DFT results

formula  symmetry  system  functional  remark  result  lab value
Ti4Ir7Co  C2/m  at 2.5 GPa  GGA-PBEsol  -  maximum distance from Ir to its first-shell neighbors 3.018 Å; ΔV/V$_0$ -0.920 %  -
Ge$_3$Si$_3$N$_8$  Cc, #9  -  mBJ  -  theoretical energy gap 4.34 eV  -
Sr$_4$As$_2$O  I4/mmm, #139  +3% strain along [110], no Poisson relaxation  HSE06@PBE  -  theoretical min. direct gap 2.027 eV  -
InAl$_5$Sb$_6$  P31m, #157  -  GGA-PBE  -  density 4.354 g/cm³; average nearest-neighbor distance 2.708 Å; lattice parameter along the a axis 7.686 Å; c 7.307 Å; d$_{avg}$ (Sb site to first-shell neighbours) 2.720 Å  -
cubic SrZrO3  Pm-3m  -  GGA-PBEsol  -  total energy with respect to the Cmcm structure 44.33 meV/atom  -
NiFe2  Fm-3m  -  GGA-PBEsol  without LO-TO splitting  highest-frequency Γ mode without LO–TO splitting 278 cm^-1  -
TiCuBi  P6$_3$/mmc, #194  -  SevenNet-l3i5 (machine-learned potential)  doubtful: it relaxed to a cell whose proportions differ from the given one's by over 8%  isotropic shear modulus μ (Hill approximation) 8.46 GPa; E$_{VRH}$ 24.69 GPa; C$_{11}$ 111.4 GPa; C$_{12}$ 109.6 GPa; C$_{13}$ 83.92 GPa; C$_{33}$ 131.2 GPa  -
SiGe  P3m1, #156  pressurized to 1 GPa  MACE-MPA-0 (machine-learned potential)  -  atomic volume 21.5 Å3/atom  -
copper iron selenide  P3m1, #156  under biaxial strain of +1.5% in the (0001) plane  MS2  -  DOS near E$_F$ (about ±0.2 eV) 1.089 states/eV per atom; mean Fermi speed 1.640 10⁵ m/s; spin polarization ratio near the Fermi energy -50.79 %; maximum spin magnetic moment on a single atom 3.477 μB  -
Mo$_2$SeTe$_3$  -  atomically thin sheet, +1% in-plane uniaxial strain perpendicular to the shortest lattice vector, other dimensions fixed  GGA-PBEsol  -  E(ε) − E(0) 0.857 meV/atom; uniaxial stress (tension positive) 0.935 N/m  -
Mg$_6$ZnS$_7$  R$\bar{3}$m, #166  uniaxial strain ∥ [0001]: -1.5%  GGA-PBE  -  E(ε) − E(0) 1.706 meV/atom; uniaxial stress (tension positive) -1.972 GPa; reciprocal of the direction-averaged inverse hole effective mass 0.889 m_0  -
MoSTe  -  sheet, -1% biaxial strain in its plane  r2SCAN meta-GGA  doubtful  ionization potential (IP) 4.57 eV  -
In4AsPSb2  Pm  +2% uniaxial strain along [100]  GGA-PBE  -  atomic volume 32.2 Å3/atom  -
GaSc3O6  R3  -2% biaxial strain in the (0001) plane  GGA-PBEsol  -  E(ε) − E(0) 11.11 meV/atom; mean in-plane stress σ$_∥$ (positive = tensile) -7.858 GPa  -
HfGe$_3$O$_8$  C2/m, #12  in the unit cell of TiGe$_3$O$_8$  mBJ  -  reciprocal of the direction-averaged inverse hole effective mass 1.691 m_0  -
CaZn$_3$O$_4$  Amm2, #38  -  GGA-PBE  -  formation enthalpy -1.73 eV atom⁻¹  -
boron phosphide  P$\bar{6}$m2, #187  -  rev-vdW-DF2  -  C$_{33}$ 27.60 GPa; C$_{44}$ 6.40 GPa  -
HfZrSiGeO$_8$  I$\bar{4}$m2, #119  (001) biaxial strain, ε$_∥$ = +3.6%, ε$_⊥$ = 0  HSE06@PBE  -  theoretical min. direct gap 6.126 eV  -
graphite (C)  P63/mmc  -  HSE03  -  theoretical energy gap 0.00 eV  band gap 0.0 eV (graphite, 0 K)
Sn4GeC3  P-43m  -  GGA-PBEsol  -  density 6.476 g/cm³; average nearest-neighbor distance 2.275 Å; lattice parameter along the a axis 5.309 Å; mean bond length between the Sn site and its 4 nearest neighbours 2.303 Å  -
tetragonal perovskite CsAgF$_3$  -  -  GGA-PBE  -  atomic volume 18.8 Å3/atom  volume 17.94 Å³/atom (diffraction)
BST50  P4/mmm, #123  under biaxial strain of -1.5% in the (001) plane  GGA-PBEsol  -  lattice parameter along the a axis 5.492 Å; c 3.977 Å; density 5.767 g/cm³; average nearest-neighbor distance 2.112 Å; shortest center-to-vertex distance in the O coordination polyhedron 1.942 Å; maximum distance from O to its first-shell neighbors 1.989 Å  -
MnSe$_2$O$_6$  P2$_1$/c, #14  +3% strain along [001], no Poisson relaxation  r2SCAN meta-GGA  doubtful  electron effective mass 1.15 m_0  -
Pb$_2$HfSnO$_6$  Pmm2, #25  under biaxial strain of +2% in the (010) plane  GGA-PBE  -  E(ε) − E(0) 7.419 meV/atom; mean in-plane stress σ$_∥$ (positive = tensile) 4.232 GPa  -